DFT results

rock salt CaS [Fm-3m, No. 225], P = 3 GPa by PET-OMAD-S (machine-learned potential) -> vL (polycrystal) 6.792 km s⁻¹, transverse sound velocity vt of the polycrystalline aggregate 3.988 km s⁻¹, Debye temperature (elastic) 474.7 K
rhombohedral GeTe, (0001) plane strained biaxially by +0.8% by DFT (PBEsol) -> transverse sound velocity vt of the polycrystalline aggregate 2.198 km s⁻¹, Debye temperature (elastic) 242.8 K [measured: unstrained GeTe (R3m): transverse speed of sound = 1.8 km/s (polycrystal, resonant ultrasound spectroscopy), Debye temperature = 166 K (calorimetric, low-temperature limit)]
TaMoC2 [P-6m2] by SevenNet-l3i5 (machine-learned potential) -> bulk modulus 280 GPa
LiBGeO4 [I-4, No. 82], P = 6 GPa by rev-vdW-DF2 -> volume 10 A^3/atom [measured: LiBGeO4 (I-4) at ambient pressure: volume = 9.99 Å³/atom (diffraction)]
lanthanum gold boride (LaAu2B2) [I4/mmm, No. 139] by PET-OMat-S (machine-learned potential) -> minimum optical phonon frequency ω_min at the Γ point (imaginary modes negative) -28.55 cm^-1
HfNbCSi [P4/mmm, No. 123] by DFT (PBEsol) -> D(E) averaged from about 0.2 eV below to about 0.2 eV above EF 0.418 states/eV per atom, mean Fermi velocity ⟨vF⟩ 5.083 10⁵ m/s, Hill-averaged shear modulus GH 106.3 GPa, modulus of elasticity (Hill average) 267.1 GPa, elastic modulus C11 307.9 GPa, elastic modulus C12 156.9 GPa
rock-salt RbF [Fm-3m], at 2 GPa by HSE06@PBE -> calculated bandgap energy 8.1 eV [measured: RbF (Fm-3m) at ambient pressure: band gap = 10.0 eV (approximate value)]
tungsten nickel boride (W2NiB2) [Immm, No. 71] by DFT-LDA -> calculated bandgap energy 0.0 eV
AlNbCO [P3m1, No. 156], fixed AlNbCN cell by DFT (PBEsol) -> ρλ figure of merit for basal-plane transport 35.54 10⁻¹⁶ Ω m², ρ × λ parallel to the c axis 26.87 10⁻¹⁶ Ω m²
CdZnSSe [P3m1, No. 156], fixed HgZnSSe cell by DFT (PBEsol) -> Hill-averaged shear modulus GH 21.26 GPa, modulus of elasticity (Hill average) 56.70 GPa, elastic modulus C11 81.80 GPa, elastic modulus C12 42.26 GPa, elastic modulus C13 38.27 GPa
Ba2HfO4 [I4/mmm] by DFT (PBEsol) -> bulk modulus 123 GPa
barium copper sulfide (BaCu2S2) [I4/mmm, No. 139], (001) plane strained biaxially by -3% by DFT (PBEsol) -> volume 18 A^3/atom [measured: unstrained BaCu2S2 (Pnma): volume = 19.51 Å³/atom (diffraction)]
L12 ScPt3 [Pm-3m], +3% uniaxial strain along [001] by DFT (PBEsol) -> minimum optical phonon frequency ω_min at the Γ point (imaginary modes negative) 115.7 cm^-1, ab-plane electron-phonon resistivity at 300 K 16.16 μΩ-cm, 300 K lattice-scattering resistivity along c 16.65 μΩ-cm, λe-ph 0.310, electronic mean free path ℓ at 300 K 8.510 nm
intermetallic AuCuAl2 [P3m1, No. 156] by DFT (PBEsol) (remark: without LO-TO splitting) -> highest phonon wavenumber at q = 0 (without LO–TO splitting) 340 cm^-1
rock salt HfC [Fm-3m, No. 225] by DFT (r2SCAN) -> D(E) averaged from about 0.4 eV below to about 0.4 eV above EF 0.129 states/eV per atom, directionally averaged bare plasma frequency 3.670 eV, product of resistivity and electron mean free path, averaged over directions 27.98 10⁻¹⁶ Ω m²
hexagonal La2O2S [P-3m1], +4.5% biaxial strain in the (0001) plane, other dimensions held by PW91 -> directionally averaged hole effective mass (harmonic mean) 1.922 mₑ
Zn2STe [P-4m2, No. 115] by DFT (PBEsol) -> Debye temperature (elastic) 269.8 K
VNbC [I-4m2], on the lattice of VMoC by DFT (PBEsol) (remark: doubtful) -> ρ × λ parallel to the c axis 24.46 10⁻¹⁶ Ω m²
Al3GaP4 [P-43m] by DFT-LDA -> ΔEf -0.6 eV atom⁻¹
rock-salt YS [Fm-3m] by DFT (PBEsol) -> elastic modulus C44 25.18 GPa, directionally averaged bare plasma frequency 6.955 eV, product of resistivity and electron mean free path, averaged over directions 9.698 10⁻¹⁶ Ω m², ν_VRH 0.294, vL (polycrystal) 5.876 km s⁻¹, transverse sound velocity vt of the polycrystalline aggregate 3.173 km s⁻¹ [measured: C44 = 30 GPa, Poisson's ratio = 0.284 (single crystal, isotropic average of ultrasonic single-crystal elastic constants), longitudinal speed of sound = 5.794 km/s (single crystal, isotropic average of ultrasonic single-crystal elastic constants), transverse speed of sound = 3181 m/s (NaCl type, polycrystal)]
scandium indium nitride (ScInN2) [P3m1, No. 156] by MS2 (remark: doubtful) -> directionally averaged hole effective mass (harmonic mean) 0.527 mₑ
Ta2Si [I4/mcm] by PET-OMAD-S (machine-learned potential) -> volume 16 A^3/atom
lonsdaleite Si, P = 4 GPa by DFT (PBEsol) -> relative volume change -3.842 %
Be [P6_3/mmc, No. 194] by DFT (PBEsol) (remark: doubtful) -> λe-ph 0.170 [measured: electron–phonon coupling constant = 0.24 (empirical value)]